Simulation summary

| compound | space group | case | expt. | method | remark | result |
|---|---|---|---|---|---|---|
| ZrNbVN3 | P-3m1 | - | - | vdW-DF | - | near-Fermi-level density of states (DOS, window half-width ≈ 0.4 eV) 0.388 states/eV per atom |
| V2B3 | Cmcm | +2% uniaxial strain along [100] | unstrained V2B3 (Cmcm): volume 8.41 Å³/atom (diffraction) | PBEsol | - | atomic volume 8.2 Å3/atom |
| Co2PtNi | I4/mmm | (100) in-plane biaxial strain of -3%, no out-of-plane cell relaxation | - | PBEsol | - | magnetic moment 1.10 μB per atom |
| L12 Mg3In | - | - | - | PBEsol | - | electrical resistivity at 300 K 5.9 micro-ohm cm |
| Ca2Sn3O8 | C2/m | under uniaxial strain of -2% in the [010] direction | - | HSE06+BSE | - | 589 nm refractive index with excitonic contributions included 1.939 |
| ilmenite CdSnO3 | R-3 | - | - | r2SCAN | - | one-third of the trace of the high-frequency dielectric tensor 4.330; long-wavelength refractive index n_∞ averaged over polarisation directions 2.081 |
| ordered SrS0.5Se0.5 | R-3m | - | - | r2SCAN | - | atomic volume 29.2 Å3/atom |
| Ti2Mo2Cu | I4/mmm | - | - | r2SCAN | - | atomic volume 15.2 Å3/atom |
| Cr5Pt | Cmmm | - | - | PBEsol | doubtful | computed VBM–CBM gap 0.00 eV |
| SrCaPt3Zn | R3m | uniaxially strained by +1.5% along [1-100], zero transverse strain | - | r2SCAN+SOC | - | near-Fermi-level density of states (DOS, window half-width ≈ 0.2 eV) 0.282 states/eV per atom; strain energy 2.685 meV per atom; σ (uniaxial, tension positive) 2.924 GPa |
| Sc2GeTe4 | R-3m | - | - | LDA | - | atomic volume 28.6 Å3/atom |
| PdAl4Si | R-3m | - | - | HSE03 | doubtful: the k-mesh, or the interpolation on it, may be too coarse | near-Fermi-level density of states (DOS, window half-width ≈ 0.2 eV) 0.261 states/eV per atom |
| GaTaO4 | Pnc2 | - | - | PBEsol | - | highest Γ-point phonon frequency of the simulation cell 850.7 cm⁻¹ |
| CoPtSe4 | P2/m | under uniaxial strain of -3% in the [010] direction | - | r2SCAN+rVV10 | - | frequency of the lowest Γ-point optical mode (negative values denote imaginary frequencies) 115.4 cm⁻¹ |
| Ca3Ga3Si2TaO14 | P321 | - | static permittivity 34.4 (along c, 4.2 K) | r2SCAN | - | low-frequency dielectric constant 23.8 |
| InGaAlP3 | P3m1 | +1.5% biaxial strain in the (0001) plane | - | PBEsol | - | frequency of the lowest Γ-point optical mode (negative values denote imaginary frequencies) 57.67 cm⁻¹; isotropic average of the lattice thermal conductivity tensor at 300 K 30.28 W/(m K); lattice thermal conductivity κ_⊥ (normal to c) at 300 K 34.52 W/(m K); κ_L along the c axis at 300 K 21.81 W/(m K); Tr(κ_L)/3 at 300 K with zero isotopic mass variance 30.73 W/(m K) |